DFT results

WC gives Pd_Li in ilmenite-type lithium niobate in R-3 (1 in every 8 substituted) (remark: doubtful) a calculated widest gap near the Fermi level of 1.050 eV. When undoped LiNbO3 (R3c) is measured, the optical gap is 3.83 eV (optical absorption).
SevenNet-0 (machine-learned potential) predicts that P_O (site 2 of 2) in 6H-barium ruthenate in P63/mmc (1 in every 18 substituted) has a substitution energy of 3.85 eV.